With LDA, we obtain for zircon-type YCrO4 a spin magnetic moment μ_S on the chromium atom of 0.67 Bohr magnetons.
With rVV10, we obtain for rutile-type CrO2 a spin magnetic moment μ_S on the chromium atom of 1.73 Bohr magnetons.
Calculations on Ca3Cr2Si3O12 in Ia-3d with r2SCAN0 yield a spin magnetic moment μ_S on the chromium atom of 2.48 Bohr magnetons.
Calculations on Cr2GeC MAX phase in P6_3/mmc, No. 194 with PBEsol yield a spin magnetic moment μ_S on the chromium atom of 0.47 Bohr magnetons.
In experiments on CrN (Fm-3m), the ordered moment is 2.4 μB (for Cr, in the orthorhombic phase below the Néel point, by neutron diffraction). Calculations on rock-salt CrN with BLYP yield a spin magnetic moment μ_S on the chromium atom of 2.13 Bohr magnetons.
Calculations on Cr3B4 in Immm, No. 71 with BEEF-vdW yield a spin magnetic moment μ_S on the chromium atom of 0.00 Bohr magnetons.
Experimentally, CrSb2 (Pnnm) has an ordered moment of 1.94 μB (marcasite/loellingite type, for Cr, 4 K, neutron diffraction). Calculations on CrSb2 in Pnnm, No. 58 with BEEF-vdW yield a spin magnetic moment μ_S on the chromium atom of 2.86 Bohr magnetons.
As measured, LiCrGe2O6 (P21/c) has an ordered moment of 2.33 μB (for Cr). With optB88-vdW, we obtain for LiCrGe2O6 in P2_1/c, No. 14 a spin magnetic moment μ_S on the chromium atom of 2.31 Bohr magnetons.
Calculations on Cr2GaC in P63/mmc with r2SCAN0 yield a spin magnetic moment μ_S on the chromium atom of 2.51 Bohr magnetons.
When CrBr3 (R-3) is measured, the ordered moment is 2.74 μB (rhombohedral layered, for Cr, 6 K, neutron powder diffraction). Calculations on rhombohedral CrBr3 with PBEsol yield a spin magnetic moment μ_S on the chromium atom of 2.74 Bohr magnetons.
Calculations on A15 Cr3Ga in Pm-3n with r2SCAN0 yield a spin magnetic moment μ_S on the chromium atom of 3.59 Bohr magnetons.
With HSE06, we obtain for Cr2AlC MAX phase a spin magnetic moment μ_S on the chromium atom of 2.20 Bohr magnetons and a spin magnetic moment μ_S on the carbon atom of 0.20 Bohr magnetons.
As measured, CrB2 (P6/mmm) has an ordered moment of 0.5 μB (for Cr, in a cycloidal order, by neutron scattering, on a very thin sample). With revTPSS, we obtain for AlB2-type CrB2 a spin magnetic moment μ_S on the chromium atom of 1.30 Bohr magnetons.
With r2SCAN+rVV10, we obtain for Cr3Si in Pm-3n, No. 223 a spin magnetic moment μ_S on the chromium atom of 0.86 Bohr magnetons.
Calculations on Cr5B3 in I4/mcm with vdW-DF-cx yield a spin magnetic moment μ_S on the chromium atom of 0.00 Bohr magnetons.
Calculations on hexagonal CrH in P63/mmc with HSE06+D3 yield a spin magnetic moment μ_S on the chromium atom of 2.99 Bohr magnetons.
Measurements on CrS (C2/c) find an ordered moment of 3.4 μB (monoclinic, for Cr, neutron diffraction). Calculations on monoclinic CrS with r2SCAN yield a spin magnetic moment μ_S on the chromium atom of 3.31 Bohr magnetons.
With HSE06, we obtain for Cr3Ir in Pm-3n, No. 223 a spin magnetic moment μ_S on the chromium atom of 3.10 Bohr magnetons.
Calculations on TlCr5Se8 in C2/m, No. 12 with optB88-vdW yield a spin magnetic moment μ_S on the chromium atom of 2.72 Bohr magnetons.
Experiment gives CrCl2 (Pnnm) an ordered moment of 3.86 μB (distorted rutile, for Cr). With r2SCAN+rVV10, we obtain for CrCl2 in Pnnm a spin magnetic moment μ_S on the chromium atom of 3.39 Bohr magnetons.
Experiment gives MgCr2O4 (Fd-3m) an ordered moment of 2.63 μB (for Cr, 4.2 K). With PBE0, we obtain for MgCr2O4 in Fd-3m, No. 227 a spin magnetic moment μ_S on the chromium atom of 2.46 Bohr magnetons.
With PBE, we obtain for W5Si3-type Cr5Si3 a spin magnetic moment μ_S on the chromium atom of 0.00 Bohr magnetons and a spin magnetic moment μ_S on the silicon atom of 0.00 Bohr magnetons.
Calculations on Ba3Cr2O8 in R-3m, No. 166 with revPBE+D3 yield a spin magnetic moment μ_S on the chromium atom of 0.72 Bohr magnetons.
Experimentally, HgCr2S4 (Fd-3m) has an ordered moment of 2.7 μB (for Cr, give or take 0.1, at 1.5 K, by neutron diffraction, on a powder). With PBEsol with its own U and V, we obtain for spinel HgCr2S4 (r²SCAN-relaxed geometry) a spin magnetic moment μ_S on the chromium atom of 3.09 Bohr magnetons.
Calculations on Cr2(SO4)3 in R-3, No. 148 with rev-vdW-DF2 yield a spin magnetic moment μ_S on the chromium atom of 2.37 Bohr magnetons.
Calculations on Cr2SiO4 in Fddd, No. 70 with revPBE+D3 (remark: D3 may have made this false) yield a spin magnetic moment μ_S on the chromium atom of 2.69 Bohr magnetons.
Experiment gives Cr (Im-3m) an ordered moment of 0.4 μB (for Cr, bulk). Calculations on Cr in Im-3m with revPBE+D3 yield a spin magnetic moment μ_S on the chromium atom of 0.82 Bohr magnetons.